Computed values

| Compound | Symmetry | Case | Functional | Remark | Result | observed |
|---|---|---|---|---|---|---|
| Tm6Cu16Al7 | Fm-3m | - | r2SCAN, at 300 K with vibrations | - | vibrationally corrected r²SCAN volume at 300 K 15.63 Å³/atom | - |
| In2BiP | I-42d | - | r2SCAN+rVV10 | - | atomic volume 31 Å³/atom | - |
| B2 TiRu | Pm-3m | - | r2SCAN | - | atomic volume 14 Å³/atom | volume = 14.42 Å³/atom (diffraction) |
| BaGdMo2N5 | P4/mmm | gap: HSE06 | an index that was given by hand | with an index that was given by hand | best focus (BF) difference between two pitches on the photomask 15.6 nm; layer thickness d (OD = 3, λ = 193 nm) 92 nm; contrast for dense lines and spaces on the mask 95.5 %; real part of the film's complex refractive index at 193 nm 0.90; extinction coefficient k of the film at 193 nm 1.23 | - |
| ZrNiAl-type LaPdSn | - | (20-21) surface | r2SCAN | - | surface formation energy 1.0 J/m2 | - |
| Mg2FeO4 | Cmmm | - | Boltzmann equation in r2SCAN+U | - | κC/(κP + κC) at T = 300 K (r2SCAN+U phonon BTE) 1.14 %; mean relative phonon linewidth at 300 K (BTE, r2SCAN+U) 0.90 % | - |
| TiWB2 | Amm2 | - | phonons alone in r2SCAN, at 300 K | - | electron MFP at 300 K from r²SCAN 18.1 nm | - |
| TaSb3O7 | P-1 | (011) surface | r2SCAN+rVV10 | - | surface formation energy 0.5 J/m2 | - |
| LaIrCu | Imma | - | r2SCAN | - | magnetization M 0.0 μ_B/atom | - |
| ZnHfO3 | R-3 | - | PBE0, of the electrons alone, at long wavelengths | - | birefringence 0.106; optical index n 2.009 | - |
| CuHgInTe3 | Cm | - | Boltzmann equation in r2SCAN | - | relative coherence contribution to the lattice thermal conductivity at 300 K (BTE, r2SCAN) 3.83 %; mean phonon Γ/ω at 300 K (r2SCAN BTE) 3.41 % | - |
| tetragonal scheelite bismuth vanadate | - | - | r2SCAN | - | volumetric mass density 7.06 g/cm^3; energy relative to the most stable decomposition products -61 meV atom⁻¹; energy of cohesion 5.17 eV atom⁻¹ | BiVO4 (pucherite, Pbcn): density = 6.57 g/cm³ |
| Ca2Cu6As5 | I4/mmm | - | r2SCAN, harmonic | - | r2SCAN-calculated lowest optical vibrational frequency at Γ (minus sign for imaginary modes) -49 1/cm; highest Γ-point phonon frequency without LO-TO splitting (r2SCAN) 223 1/cm; ω_min at cell-doubling q-points (r2SCAN, negative if imaginary) -53 1/cm; max. imag. phonon freq. (r2SCAN, listed as negative, 0 if none) -53 1/cm; highest frequency in the r²SCAN phonon dispersion 231 1/cm | - |
| ordered CuGaSe0.5S1.5 | C2 | - | r2SCAN | - | atomic volume 19 Å³/atom | - |
| ZnGa10O16 | R3m | - | HSE06 | - | theoretical electronic band gap Eg with SOC included 4.04 eV | - |
| galenobismutite (PbBi2S4) | - | - | perturbation theory (r2SCAN) | - | electronic relative permittivity εel provided to AMSET 12.2 | - |
| TiPt8 | I4/mmm | (4 1 1) surface | r2SCAN | - | surface formation energy 2.0 J/m2 | - |
| 2H-niobium diselenide | P63/mmc | - | r2SCAN | - | formation enthalpy -1.0 eV atom⁻¹ | - |
| Mg4Fe3GaO4(BO3)4 | Pm | - | r2SCAN+U, with HSE06's ε∞ | - | ω_max(Γ) with LO–TO splitting 1479 1/cm; 1/ε∞ − 1/ε_0 0.1972 | - |
| InAsS4 | I-4 | - | HSE06 with spin-orbit coupling where it matters, over all directions | - | average electron effective mass 0.83 mₑ | - |
| wurtz-stannite Cu2MgSiSe4 | - | - | Boltzmann equation in the hybrid HSE06 | - | fractional contribution of the wave-like channel to κph at T = 300 K (BTE, HSE06 force constants) 4.12 %; κL,max/κL,min at 300 K (HSE06, BTE) 1.28; lattice contribution to the thermal conductivity at 300 K, minimized over direction (Boltzmann equation, HSE06 hybrid functional) 2.80 W m-1 K-1; avg. phonon linewidth/frequency (300 K, BTE, HSE06) 2.60 %; average lattice thermal conductivity at 300 K (HSE06) 3.27 W m-1 K-1 | - |
| CBTSe | P3121 | - | r2SCAN | - | atomic volume 27 Å³/atom | BaCu2SnSe4 (Ama2): volume = 26.37 Å³/atom (298 K, diffraction) |
| Pd8InTe2 | C2/m | - | r2SCAN | - | shear elastic modulus 31 GPa; E-modulus 85 GPa | - |
| Nd4Rh2Hg5 | P2/m | - | r2SCAN | 4f moments left out | magnetization M 0.0 μ_B/atom | - |
| ordered Hg0.8Zn0.2S | R3m | - | r2SCAN+rVV10 | - | formation enthalpy -0.3 eV atom⁻¹ | - |
| CoPtF6 | R-3 | temperature: 300, mass of: Pt, mass: 59.0 | Boltzmann equation in r2SCAN, with Pt's mass set to 59 | without scattering by spins | average lattice thermal conductivity at 300 K (BTE, r2SCAN) with the atomic mass of one element changed 10.25 W m-1 K-1; largest eigenvalue of κ_lat (r2SCAN, phonon BTE, T = 300 K, one element's mass altered) 13.43 W m-1 K-1; lattice thermal conductivity along the least conductive direction at 300 K (BTE, r2SCAN, one element's atomic mass modified) 8.66 W m-1 K-1; lattice thermal conductivity anisotropy κ_max/κ_min at 300 K with one element's mass changed (BTE, r2SCAN) 1.55; κ_lat (avg., isotopically pure, 300 K, r2SCAN-BTE, mass of one element modified) 10.25 W m-1 K-1; lattice thermal conductivity along the a axis at 300 K from the Boltzmann transport equation in r2SCAN with the atomic mass of one element changed 8.66 W m-1 K-1 | - |
| Sr2TmRuO6 | P21/c | - | r2SCAN | - | atomic volume 13 Å³/atom | - |
| Ag2ZnSiS4 | Pc | - | G0W0@r2SCAN | - | G0W0 Fermi surface complexity factor for electrons 1; G0W0 electron effective mass along the lightest direction 0.20 mₑ; maximum eigenvalue of the G0W0 electron effective mass tensor 0.23 mₑ; assured electron complexity factor (G0W0) 1; assured electron density-of-states effective mass (G0W0) 0.21 mₑ | - |
| W5Si3N | P63/mcm | - | r2SCAN | - | bulk modulus B0 283 GPa | - |
| Ti4TaOs | C2/m | (3 1 0) surface | r2SCAN | - | surface formation energy 2.3 J/m2 | - |
| CeOs4B4 | P42/n | - | r2SCAN | - | largest atom-resolved magnetic moment 0.48 Bohr magnetons; magnetization 0.00 T; energetic preference for ferromagnetism over the lowest-lying alternative ordering -8 meV per magnetic atom | - |
| ordered Ta0.5Nb0.5O2 | I41/a | - | r2SCAN | - | atomic volume 12 Å³/atom | - |